Compound, Symmetry, System, Method, Remark, Magnetization M [μB/atom], measured
manganese tantalum carbide (MnTaC2), Amm2, -, DFT-PBE, -, 0.22, -
VTaO4, Pnc2, -, DFT-r2SCAN, -, 0.33, -
chromium diselenide, P-3m1, +0.75% biaxial strain in the (0001) plane, rev-vdW-DF2, -, 0.74, -
sodium iridium oxide (Na4IrO4), I4/m, "-3.6% uniaxial strain along [110], other dimensions held", DFT-PBE, -, 0.33, -
FeCl2, Pnn2, -, optB88-vdW, -, 0.00, "FeCl2 (R-3m): saturation moment per atom 1.467 μB (single crystal, in a saturating field, 4.2 K, saturation magnetisation above the metamagnetic transition)"
TaCoC, Pmma, -, DFT-PBE, -, 0.11, -
cesium vanadium sulfide (Cs4V2S5), Cm, "-2.4% biaxial strain in the (010) plane, other dimensions held", DFT-PBEsol, -, 0.36, -
RuRhCo2, P3m1, +0.75% biaxial strain in the (0001) plane, PW91, -, 0.75, -
RuBi2FeO6, R3, -, DFT-r2SCAN, -, 0.49, -
FeCoMnNi intermetallic, Pmmm, +2% uniaxial strain along [100], DFT-PBEsol, -, 1.06, "unstrained FeCoMnNi (fcc, Fm-3m): saturation moment per atom 0.19 μB (as-cast, not at 0 K)"
yttrium cobalt sulfide (YCoS3), Pm-3m, -, DFT-PBEsol, doubtful, 0.07, -
manganous bromide, C2/m, -0.8% biaxial strain in the (001) plane, rVV10, -, 0.00, -
CuCo7 intermetallic, P4/mmm, -, DFT-PBEsol, -, 1.42, -
Mn4Co4Si3Ge, Pm, -, DFT-PBE, -, 1.18, -
AlVO2Se2, Cmmm, -, DFT-PBEsol, -, 0.22, -
delafossite PrCuO2, -, -, DFT-PBE, -, 0.50, -
NiHgF3, Pm-3m, spins ferromagnetic, DFT-PBE, -, 0.41, -
CdCl2-type cobaltous chloride, -, -2.25% biaxial strain in the (0001) plane, DFT (LDA), -, 1.00, -
potassium iron vanadium oxide (K2Fe2V4O13), C2/m, -, PBE+U, -, 0.00, -
manganese silicon nitride, Pna21, -, DFT-PBEsol, -, 0.00, -
MnSiSb2, P3m1, "+3% biaxial strain in the (0001) plane, other dimensions held", DFT-PBE, -, 0.90, -
tantalum vanadium selenide (TaVSe5), I4mm, -, DFT-PBEsol, -, 0.02, -
C14 ZrFe2, P63/mmc, at 4.5 GPa, DFT-PBE, -, 0.99, "ZrFe2 (cubic Laves, Fd-3m) at ambient pressure: saturation moment per atom 1.04 μB (polycrystal, 4.2 K, saturation magnetization)"
Mo4Co2C, Fd-3m, -, DFT-PBE, -, 0.10, -